Calculated properties

ZnAs₂Te (R3m, No. 160) (-0.5% biaxial strain in the (0001) plane) was studied in PET-MAD-S 1.6+D3(BJ) (machine-learned potential), where its volume per atom equals 25.0 Å3/atom.
RePd₅ (Cmmm, No. 65) was studied in DFT-HSE06, where its volume per atom equals 14.7 Å3/atom.
Nb₂MoRu₄Ag (P4/mmm, No. 123) (-2% biaxial strain in the (001) plane) was studied in rMS-RPBEl, where its volume per atom equals 15.2 Å3/atom.
Within rVV10, C₄H₆N₄O₃S₂ (P-1, No. 2) (-1.5% biaxial strain in the (100) plane) is found to have a volume per atom of 10.5 Å3/atom. When unstrained C4H6N4O3S2 (P-1) is measured, the volume is 10.81 Å³/atom (100 K, diffraction).
layered perovskite Sr₂MoO₄ (I4/mmm, No. 139) was studied in DFT-r2SCAN, where its volume per atom equals 14.1 Å3/atom.
β-cristobalite-type germania (I-42d, No. 122) was studied in DFT-HSE06, where its volume per atom equals 16.6 Å3/atom. In the lab, GeO2 (P42/mnm) shows a volume of 9.23 Å³/atom (diffraction).
Ge2S3H2 (R-3) (at 6 GPa) was studied in HSE06+D3, where its volume per atom equals 16.6 Å3/atom.
Within rev-vdW-DF2, CaSn3Zn2O6 (Cmm2) is found to have a volume per atom of 17.6 Å3/atom.